Simulation summary

RbYTe2 in R-3m | LDA | static dielectric constant 13.1
9R Li, strained +2.25% in shear between [11-20] and [0001] | MEAM (force field) | strain energy per atom 0.142 meV atom⁻¹ | shear stress 0.095 GPa
CaF2 in Fm-3m | PBEsol+D3 | V/N 13.2 Å³/atom; vs experiment: volume 13.59 Å³/atom (diffraction)
zinc-blende AlAs in F-43m, +1.6% biaxial strain parallel to (111) | PBE+D3 | V/N 23.7 Å³/atom; vs experiment: unstrained AlAs (F-43m): volume 22.67 Å³/atom (diffraction)
In in I4/mmm, +1.2% uniaxial strain along [100] | PBE+D3 | theoretical band gap 0.00 eV; vs experiment: unstrained In (I4/mmm): band gap 0 eV (a metal, no gap)
beta-Sn in I41/amd, +4.5% biaxial strain parallel to (001) | PBEsol | resistivity ρ at 300 K 13.8 μΩ·cm; vs experiment: unstrained Sn (I41/amd): resistivity 11.5 μΩ cm (293 K, bulk)
Mo2AsB in P-6m2, keeping the Mo2AsP lattice | PBEsol | phonon-limited in-plane resistivity ρab at 300 K 34.05 μΩ·cm | phonon-limited electrical resistivity ρc at 300 K 38.59 μΩ·cm | electron-phonon coupling parameter 0.449 | electron mean free path at 300 K 4.577 nm
kotulskite (PdTe) in P63/mmc | PET-OMat-S (machine-learned potential) | V/N 22.0 Å³/atom; vs experiment: volume 21.17 Å³/atom (diffraction)
LaCu2 in P6/mmm | PBEsol | incompressibility 76 GPa
Rh3Sn2S2 in R-3m, keeping the Ni3Sn2S2 lattice | PBEsol | resistivity ρ at 300 K 89.0 μΩ·cm
CrB-type CaSi in Cmcm, at 6 gigapascals | PBEsol | density of electronic states g(E) within roughly 0.2 eV on either side of the Fermi level 0.455 states/eV per atom | directionally averaged bare plasma frequency 3.123 eV | orientation-averaged ρλ product 22.29 10⁻¹⁶ Ω m²
Ga2AlP2Sb in P3m1 | LDA | incompressibility 75 GPa
GaAlO3 in R3m, -0.5% biaxial strain in the (0001) plane | LDA (remark: doubtful: it relaxed to a cell whose proportions differ from the given one's by over 8%) | V/N 9.5 Å³/atom
ZnAl2O4 spinel, at 6 gigapascals | PET-OMat-S (machine-learned potential) | lattice thermal conductivity at 300 K, averaged over x, y and z 28.14 W/(m K) | isotopically pure lattice thermal conductivity κ_pure at 300 K, averaged over x, y and z 29.03 W/(m K); vs experiment: ZnAl2O4 (Fd-3m) at ambient pressure: thermal conductivity 27.3 W/(m K) (ceramic, 97.0% dense, xenon flash)
LaAuGe in P63mc, +0.75% biaxial strain parallel to (0001) | r2SCAN | V/N 24.1 Å³/atom; vs experiment: unstrained LaAuGe (P63mc): volume 23.45 Å³/atom (diffraction)
BN in P63/mmc | LDA | V/N 5.3 Å³/atom; vs experiment: BN (F-43m): volume 5.91 Å³/atom (diffraction)